Crystal & Symmetry & System & Theory & Remark & Maximum zone-center phonon frequency (no LO-TO splitting) [1/cm] & measured \\
\hline
PbLa$_{2}$SrO$_{6}$ & R-3 & - & r2SCAN & without LO-TO splitting & 561 & - \\
CuNi$_{5}$ & P4/mmm & - & PBEsol & without LO-TO splitting & 302 & - \\
In$_{2}$Pt & Fm-3m & +2.4% biaxial strain in the (111) plane, other dimensions held & LDA & without LO-TO splitting & 136 & - \\
Al$_{2}$Ta$_{3}$ZrC$_{2}$ & P3m1 & - & PBEsol & without LO-TO splitting & 669 & - \\
Ga$_{3}$InAs$_{4}$ & Pmm2 & - & PBEsol & without LO-TO splitting & 260 & - \\
AgIrTi$_{4}$ & P4/mmm & at 2 GPa & PBEsol & without LO-TO splitting & 348 & - \\
ZnCdMg$_{2}$Te$_{4}$ & Pmm2 & +3.38% shear strain between [010] and [100] & r2SCAN & without LO-TO splitting & 264 & - \\
Ge3S2BrCl & Cm & - & PET-OMat-S (machine-learned potential) & without LO-TO splitting & 299 & - \\
wolframite indium orthotantalate & P2/c & - & r2SCAN & without LO-TO splitting & 820 & highest zone-centre phonon 829 cm⁻¹ (powder, Raman scattering) \\
ZnPb$_{3}$STe$_{3}$ & R3m & on the lattice of Pb3CdSTe3 & PBEsol & doubtful: this method may have relaxed the cell to another structure than the given one; without LO-TO splitting & 180 & - \\
SnInPd & F-43m & - & HSE06 & without LO-TO splitting & 146 & - \\
Al$_{4}$NP$_{2}$Sb & P3m1 & - & HSE06 & without LO-TO splitting & 728 & - \\
Sn$_{2}$Ge$_{3}$S$_{2}$Te$_{3}$ & Cm & - & PBEsol & without LO-TO splitting & 232 & - \\
Sn$_{3}$Si$_{2}$ & Imm2 & - & PET-OMAD-S (machine-learned potential) & without LO-TO splitting & 392 & - \\
Te$_{4}$Sb$_{3}$AsI$_{4}$ & Cm & - & PET-MAD-S 1.6+D3(BJ) (machine-learned potential) & without LO-TO splitting & 185 & - \\
Al$_{3}$GaP$_{3}$As & Pmm2 & - & PBEsol & without LO-TO splitting & 453 & - \\